First-principles data

Pt4S3Se5 (Pm), sheet, 2 layers
functional: vdW-DF-cx
remark: doubtful
ionization energy: 5.26 eV

NbOBr<sub>2</sub> (#2), nanosheet, 2-layer
functional: DFT-LDA
remark: doubtful
reciprocal of the direction-averaged inverse hole effective mass: 6.512 m0

Al<sub>2</sub>Au<sub>2</sub>Sr(100) surface (#129), 6.7 Å thick film
functional: HSE06 hybrid DFT
vacuum work function: 3.52 eV

ZnCd<sub>2</sub>Te<sub>3</sub>(010) surface (#9), 20.2 Å thick film
functional: r²SCAN+D3(BJ)-ATM
calculated E<sub>g</sub>^dir: 1.595 eV

Al<sub>16</sub>Ir<sub>7</sub>Ti<sub>6</sub> (#225), substitutional Pd impurity at the Ir site (site 1 of 2), substituted fraction x = 1/7
functional: r2SCAN meta-GGA
density of states within about 0.4 eV of the Fermi energy: 0.432 states/eV per atom

Cu<sub>2</sub>GeSe<sub>3</sub> (#36), substitutional S impurity at the Se site (next to 3 Cu and 1 Ge), substituted fraction x = 1/18
functional: DFT (PBEsol)
calculated electronic gap between occupied and empty levels: 0.036 eV

Rb2GeClBr3 (Immm), (100) surface, 10.3 Å film
functional: DFT (PBEsol)
surface energy σ: 0.15 J/m²

Sc<sub>2</sub>Se<sub>3</sub>(010) surface (#70), 8.0 Å thick film
functional: DFT (PBEsol)
ionization energy: 5.29 eV

Co2TeO3Cl2 (P21/m), sheet, 1 layer
functional: r2SCAN meta-GGA
ionization energy: 6.76 eV

ZrCl<sub>2</sub> (#42)
functional: MACE-MPA-0+D3(BJ) (machine-learned potential)
volume per atom: 22.9 Å^3/atom
expt.: ZrCl2 (R3m): volume = 21.33 Å³/atom (diffraction)

AlZnMg (#189)
functional: PET-OMAD-S (machine-learned potential)
bulk modulus B<sub>0</sub>: 61 GPa

CoCu6 (R-3m)
functional: DFT (PBEsol)
net magnetization: 0.21 μB per atom

LaPd4Al (Cmmm), Hf substituting for La, 1 in 6
functional: BEEF-vdW
density of states within about 0.4 eV of the Fermi energy: 0.415 states/eV per atom

ordered GaSe<sub>0.375</sub>S<sub>0.625</sub> (#1), neutral Ga-site vacancy (site 2 of 8), periodic cell with 32 atoms
functional: HSE06+D3(BJ)
remark: doubtful: the moment doesn't fit the electron count, so bands are partly filled on this k-mesh
calculated widest gap in the density of states around E<sub>F</sub>: 1.127 eV
calculated electronic gap between occupied and empty levels: 0.000 eV
net μ<sub>spin</sub> per cell: 0.500 μB
maximum local spin moment: 0.245 μB

IrPdV<sub>14</sub> (#221)
functional: rSCAN
remark: doubtful: it includes the strain energy of another functional's geometry
mixing energy relative to V<sub>7</sub>Ir and V<sub>7</sub>Pd in the Im-3m structure: -3.131 meV/atom

NiAs-type TiSe
functional: r²SCAN+rVV10
density of states within about 0.4 eV of the Fermi energy: 0.639 states/eV per atom